{"compound": "rocksalt hafnium carbide", "space_group": "Fm-3m, cubic", "method": "PBE", "V/N [Å3/atom]": 13}
{"compound": "HfZr2TiO8", "space_group": "I-4, tetragonal", "system": "(001) in-plane biaxial strain of +1%", "method": "r²SCAN", "V/N [Å3/atom]": 11}
{"compound": "ordered Al0.5Ga0.5N", "space_group": "P3m1, trigonal", "method": "PET-OMAD-S (machine-learned potential)", "V/N [Å3/atom]": 11}
{"compound": "PbGa", "space_group": "R-3m", "method": "SCAN", "V/N [Å3/atom]": 26}
{"compound": "In2GaAl2Sb5", "space_group": "Cm, monoclinic", "method": "rSCAN", "V/N [Å3/atom]": 32}
{"compound": "Ca3CTe", "space_group": "Pm-3m", "system": "-2.25% uniaxial strain along [001]", "method": "PET-MAD-S 1.6 (machine-learned potential)", "V/N [Å3/atom]": 25}
{"compound": "ordered GaAs0.6Sb0.4", "space_group": "R3m, rhombohedral", "system": "(11-20) in-plane biaxial strain of +1.2%", "method": "PBEsol", "V/N [Å3/atom]": 25}
{"compound": "ordered Sn0.5Si0.5O2", "space_group": "C2, monoclinic", "method": "LDA", "V/N [Å3/atom]": 16}
{"compound": "InScAl2N4", "space_group": "P3m1, trigonal", "method": "rVV10", "V/N [Å3/atom]": 13}
{"compound": "Pt3PdGeSi3", "space_group": "Pm, monoclinic", "system": "uniaxial strain ∥ [010]: -1%", "method": "r²SCAN", "V/N [Å3/atom]": 15}
{"compound": "Cs2AgBiIBr5", "space_group": "I4mm, tetragonal", "system": "under 4 GPa", "method": "PBEsol", "V/N [Å3/atom]": 32}
{"compound": "cubic BaTiO3", "space_group": "Pm-3m", "system": "+0.8% biaxial strain in the (001) plane", "method": "r²SCAN", "V/N [Å3/atom]": 13, "experimental value": "unstrained BaTiO3 (Pm-3m): volume = 13.14 Å³/atom (298 K, diffraction)"}
{"compound": "InGa6AlN8", "space_group": "P-42m, tetragonal", "method": "GFN1-xTB (tight binding)", "V/N [Å3/atom]": 13}
{"compound": "CuInCl4", "space_group": "R-3m", "method": "PET-OMat-S+D3(BJ) (machine-learned potential)", "V/N [Å3/atom]": 23}
{"compound": "NbW2Mo", "space_group": "P4mm", "method": "PBEsol", "V/N [Å3/atom]": 16}
{"compound": "cubic CsPbF3", "space_group": "Pm-3m", "method": "PBEsol", "V/N [Å3/atom]": 22, "experimental value": "volume = 22.12 Å³/atom (diffraction)"}
{"compound": "ordered Sn0.375Ge0.375Si0.25", "space_group": "Pmm2, orthorhombic", "method": "PBE+D3(BJ)", "V/N [Å3/atom]": 27}
{"compound": "NbVO5", "space_group": "Pnma, orthorhombic", "method": "PBE+U", "V/N [Å3/atom]": 17}
{"compound": "VReS2Se2", "space_group": "P-6m2, hexagonal", "method": "LDA", "remark": "doubtful", "V/N [Å3/atom]": 17}
{"compound": "copper(I) iodide", "space_group": "R3m, rhombohedral", "method": "LDA", "V/N [Å3/atom]": 26, "experimental value": "CuI (F-43m): volume = 27.74 Å³/atom (diffraction)"}
{"compound": "Ga6P3As2Sb", "space_group": "Cm, monoclinic", "system": "(010) in-plane biaxial strain of +1%", "method": "GFN1-xTB (tight binding)", "V/N [Å3/atom]": 24}
{"compound": "GaAl6As6P", "space_group": "R3m, rhombohedral", "method": "GFN1-xTB (tight binding)", "V/N [Å3/atom]": 22}
{"compound": "ordered GaAs0.5Sb0.5", "space_group": "Pmm2, orthorhombic", "method": "PBEsol", "V/N [Å3/atom]": 21}
{"compound": "chromium arsenate", "space_group": "I-4, tetragonal", "method": "CHGNet 0.3.0 (machine-learned potential)", "V/N [Å3/atom]": 16}